Calculated properties

At the DFT-HSE06 level, TlScSeS (R3m) shows a theoretical bandgap energy of 1.10 eV.
At the DFT-HSE06 level, LiCdZn2F8 (C2/m) shows a theoretical bandgap energy of 0.00 eV.
According to DFT-HSE06, C16H14CuO6 (P21/c) has a theoretical bandgap energy of 3.52 eV.
According to GW (G0W0@HSE06), chalcopyrite CdSnAs2 (I-42d) has a theoretical bandgap energy of 0.31 eV. Experimentally, CdSnAs2 (I-42d) has a band gap of 0.26 eV.
At the DFT-r2SCAN level, La3C3Cl2 (P21/c) shows a theoretical bandgap energy of 0.00 eV.
At the DFT-HSE06 level, Rb2Na4P6O18·6H2O (P-1) shows a theoretical bandgap energy of 7.06 eV.
According to DFT-HSE06, CsLiMnS2 (I-4m2) has a theoretical bandgap energy of 3.46 eV.
According to DFT-HSE06, (NH4)2ReBr6 (Fm-3m) has a theoretical bandgap energy of 2.50 eV.
At the DFT-r2SCAN level, PrCrGe3 (P63/mmc) (remark: 4f levels left out) shows a theoretical bandgap energy of 0.00 eV.
According to DFT-HSE06, RbTl4Br5 (Immm) has a theoretical bandgap energy of 3.16 eV.
At the DFT-HSE06 level, Sn4S5 (I4/m) shows a theoretical bandgap energy of 0.00 eV.
At the DFT-HSE06 level, CuIrO4 (Cmmm) shows a theoretical bandgap energy of 0.00 eV.
At the DFT-HSE06 level, Ba2CuNpS5 (Cmc21) shows a theoretical bandgap energy of 0.62 eV.
According to DFT-HSE06, BaPa2N4 (Fd-3m) has a theoretical bandgap energy of 3.42 eV.
At the r2SCAN+rVV10 level, BaInAs (Pnma) shows a theoretical bandgap energy of 0.00 eV.
At the DFT-r2SCAN level, TaW2 (Fmmm) shows a theoretical bandgap energy of 0.00 eV.